With r²SCAN+rVV10, we obtain for orthorhombic KHSO4 (monopotassium sulfate) in P212121, #19 a cell volume per atom of 13.1 Å³/atom. In the lab, KHSO4 (Pbca) shows a volume of 13.95 Å³/atom (diffraction).
With r2SCAN, we obtain for tetragonal Li6Cd5Se6S2 in P-4m2, #115 a cell volume per atom of 22.9 Å³/atom.
Calculations on monoclinic KSbS2 in C2/c, #15 with r2SCAN yield a cell volume per atom of 29.9 Å³/atom.
With r²SCAN+D4, we obtain for SiH2Se in P21/c a cell volume per atom of 16.4 Å³/atom.
Calculations on monoclinic ordered BSe0.2S0.8 in C2/m, #12 with r2SCAN yield a cell volume per atom of 15.5 Å³/atom.
With PBEsol, we obtain for NdCd in Pm-3m a cell volume per atom of 27.1 Å³/atom.
Calculations on orthorhombic Y4Ge2BrCl3 in Pmm2, #25 with HSEsol yield a cell volume per atom of 27.2 Å³/atom.
Calculations on triclinic NH4SF3 in P1, #1 with r²SCAN+rVV10 yield a cell volume per atom of 10.5 Å³/atom.
With r2SCAN, we obtain for orthorhombic niobium palladium silicide NbPdSi in Pnma, #62 a cell volume per atom of 15.1 Å³/atom.
With r2SCAN, we obtain for AlSi3C4H in P-3m1 a cell volume per atom of 10.4 Å³/atom.
With PBE, we obtain for monoclinic Mn5O5(OH)3Br2 in Pm, #6 a cell volume per atom of 14.8 Å³/atom.
Calculations on cubic TlI (thallium monoiodide) in Fm-3m, #225 with PBE yield a cell volume per atom of 45.3 Å³/atom. In the lab, TlI (Pm-3m) shows a volume of 36.99 Å³/atom (diffraction).